{"compound": "tetragonal Ag3TaS4", "space_group": "I-42m", "method": "r²SCAN+rVV10", "total magnetic moment per atom [μ_B/atom]": 0.00}
{"compound": "trigonal BiInGeO6", "space_group": "P312", "method": "r²SCAN+rVV10", "mean atomic volume [A^3/atom]": 11.8}
{"compound": "tetragonal Th2Ge", "space_group": "I4/mcm", "system": "(101) surface plane", "method": "GGA-PBE", "surface energy γ [J m⁻²]": 1.29}
{"compound": "monoclinic LuY2Pt", "space_group": "P21/c", "method": "r²SCAN", "theoretical E_gap [eV]": 0.00}
{"compound": "orthorhombic FeSi2", "space_group": "Cmcm", "method": "r²SCAN", "mean atomic volume [A^3/atom]": 12.7, "experimental value": "FeSi2 (P4/mmm): volume 12.88 Å³/atom (diffraction)"}
{"compound": "rhombohedral NaTi3P4", "space_group": "R-3m", "method": "r²SCAN", "mass density [g/cc]": 3.50, "atomisation energy per atom [eV atom⁻¹]": 4.60, "total DOS at the Fermi energy [per eV per atom]": 0.345}
{"compound": "TlBiO2(NO3)2", "space_group": "P2221", "method": "r²SCAN+rVV10", "total magnetic moment per atom [μ_B/atom]": 0.00}
{"compound": "SiC: 4H-SiC with 1 C and 2 N added, structure 66b60d", "method": "Our DFT code (PBEsol)", "E − E_start [eV]": -0.29}
{"compound": "tetragonal AgCuAl2Te4", "space_group": "I-42m", "method": "HSE06+D3", "mean atomic volume [A^3/atom]": 27.7}
{"compound": "Rh3Au/Os(0001) under −1.5% strain at 150 °C and 10000 Pa", "method": "Our DFT code (PBE)", "minimum exchange energy with the second layer [eV]": 0.79, "ΔE‡(O + H) [eV]": 1.15, "cleaning time (log10 of the value in seconds)": -0.67}
{"compound": "monoclinic Ba2(PO4)I", "space_group": "P21/c", "method": "r²SCAN", "stabilisation energy of the self-trapped hole relative to the delocalised hole [eV]": 0.77, "depth of the hole polaron level [eV]": 2.07}
{"compound": "Si: the Si(001) surface with 1 N and 1 H added, and 3 Si removed, structure 4d7c86", "method": "Our DFT code (PBEsol)", "E − E_start [eV]": -1.17}
{"compound": "hexagonal CsAu3", "space_group": "P-62m", "method": "GGA-PBE", "total magnetic moment per atom [μ_B/atom]": 0.00}
{"compound": "trigonal Na2CoIrS4", "space_group": "P-3m1", "system": "(01-14) surface plane, no spin", "method": "r²SCAN+rVV10", "VBM depth below vacuum [eV]": 4.24}
{"compound": "Ga2S3", "space_group": "Cmc21", "method": "r²SCAN+rVV10", "mass density [g/cc]": 3.91, "decomposition energy (negative if stable) [meV atom⁻¹]": 65, "atomisation energy per atom [eV atom⁻¹]": 3.81, "experimental value": "Ga2S3 (Cc): density 3.7 g/cm³, cohesive energy 3.92 eV per atom (heats of formation)"}
{"compound": "monoclinic LaNb2N4", "space_group": "C2/m", "method": "r²SCAN", "mass density [g/cc]": 6.28, "decomposition energy (negative if stable) [meV atom⁻¹]": 85, "atomisation energy per atom [eV atom⁻¹]": 6.41, "total DOS at the Fermi energy [per eV per atom]": 0.30}
{"compound": "Ga-doped 3C-SiC (10^18.05 cm⁻³) grown at 1400 °C with an anion share of 1", "method": "Our DFT code (r²SCAN)", "log₁₀(p/cm⁻³)": 17.80, "acceptor ionization energy [eV]": 0.123}
{"compound": "F (CN = 3) in HfO2 (t = 2 nm) on a SiO2 IL (tIL = 1.1 nm, dipole = +0.2 V)", "method": "VASP (HSE06 single points, Freysoldt)", "binding energy (BE) [eV]": 0.000, "log₁₀ ΔVGS(th) (mV)": -0.990, "log10 of the gate leakage J_leak in A cm⁻²": -2.49, "log10 of the RTN magnitude in µV": 1.93}
{"compound": "triclinic PbV6S8", "space_group": "P1", "method": "r²SCAN", "total magnetic moment per atom [μ_B/atom]": 0.00}
{"compound": "orthorhombic SrSc4Si4", "space_group": "Pmmn", "method": "r²SCAN", "largest site-resolved magnetic moment [μB]": 0.07, "μ0M [T]": 0.01, "unsigned degree of spin polarisation at EF [%]": 16, "energy change from FM to the most stable non-FM ordering [meV per magnetic atom]": 8.8}
{"compound": "monoclinic YCuSe2", "space_group": "P21/c", "method": "r²SCAN", "mass density [g/cc]": 6.09, "decomposition energy (negative if stable) [meV atom⁻¹]": 15, "atomisation energy per atom [eV atom⁻¹]": 4.69, "experimental value": "YCuSe2 (trigonal, P-3): density 5.57 g/cm³ (X-ray)"}
{"compound": "rhombohedral Er3Pt4", "space_group": "R-3", "system": "(3-2-12) surface plane", "method": "r²SCAN", "work function [eV]": 3.70}
{"compound": "CsCl-type VTc", "system": "(100) surface plane", "method": "GGA-PBE", "surface energy γ [J m⁻²]": 3.31}
{"compound": "monoclinic Li2PbCl6", "space_group": "C2/m", "method": "HSE06", "theoretical E_gap [eV]": 2.87}